Computed values

compound; symmetry; case; method; remark; E_form [eV atom⁻¹]; observed
Tl4Ga4SSe7; P3m1; -; PBE+D3(BJ); -; -0.32; -
RbCuSe; F-43m; -; DFT-r2SCAN; -; -0.11; -
Zr2CO; Fd-3m; -; DFT (LDA); -; -2.05; -
Sb2Te3 (antimony telluride); C2/c; -; SevenNet-l3i5 (machine-learned potential); doubtful: it includes the strain energy of another functional's geometry; -0.01; Sb2Te3 (rhombohedral, R-3m): formation enthalpy = -0.117 eV/atom (298 K)
cubic antiperovskite Sr3SnO; -; -; MACE-MPA-0 (machine-learned potential); -; -1.57; -
CuPt-ordered InAlP2; -; -; MACE-MPA-0 (machine-learned potential); -; -0.40; -
Hf2GeSiO8; Cmm2; -; DFT-PBEsol; -; -2.77; -
Lu2CoZn4Pb4; Pmm2; -; SevenNet-l3i5 (machine-learned potential); -; -0.12; -
LaScInBiO6; Pm; -; MACE-MPA-0 (machine-learned potential); -; -2.47; -
AlBNAs; R3m; -; DFT (LDA); -; -0.75; -
HfWS5; I4mm; -; DFT (LDA); doubtful: it includes the strain energy of another functional's geometry; -0.54; -
Si2ZrTiO8; Pmm2; -; DFT-PBE; doubtful: it includes the strain energy of another functional's geometry; -2.56; -
Rb2IBr; P4/mmm; -; RPBE; doubtful: it includes the strain energy of another functional's geometry; -1.57; -
La2Ag4TlCd; P4/mmm; -; optB88-vdW; -; -0.27; -
PdSn4; Ccce; -; DFT-r2SCAN; -; -0.17; formation enthalpy = -135 kJ/mol
WTiO4; P-6m2; -; r2SCAN+D3(BJ)-ATM; -; -2.37; -
ZrTiSiGe; Pmmm; -; TPSS; doubtful: it includes the strain energy of another functional's geometry; -0.58; -
MgCdZnO3; P3m1; -; revPBE; -; -1.69; -
Sr2PbTiO6; P4/mmm; -; DFT-PBEsol; -; -2.46; -
PtPdFe2; C2/m; -; SevenNet-0 (machine-learned potential); -; -0.12; -
HfRuSi; F-43m; -; SevenNet-l3i5 (machine-learned potential); -; -0.46; -
Zr2CoP2; P6_3/mmc; -; DFT-PBE; -; -1.23; -
WReSe4; P-6m2; -; DFT (LDA); doubtful: it includes the strain energy of another functional's geometry; -0.35; -
Al3AsSb2; Imm2; -; PET-MAD-S 1.6 (machine-learned potential); -; -0.36; -
Cu3Au-type MnPd3; -; -; DFT-r2SCAN; -; -0.37; -
BiSbTe3; Cm; ordering with Cm symmetry, 48% of pairs unlike; PBE+D3(BJ); -; -0.18; -
InGaSe2; Pmn2_1; -; PET-OMAD-S (machine-learned potential); -; -0.46; -
Lu4S5O; Cm; -; DFT-PBEsol; doubtful: it includes the strain energy of another functional's geometry; -2.32; -
ZrWAlC; P-3m1; ordering with P3m1 symmetry, 17% of pairs unlike; rSCAN; doubtful: it includes the strain energy of another functional's geometry; -0.42; -
Ta6V3Ni3C2; Imm2; -; DFT-PBE; -; -0.40; -
Zr4TiO10; R-3m; -; DFT-PBE; doubtful: it includes the strain energy of another functional's geometry; -3.22; -
Os3Ga; P6_3/mmc; -; PET-OMat-S (machine-learned potential); -; 0.38; -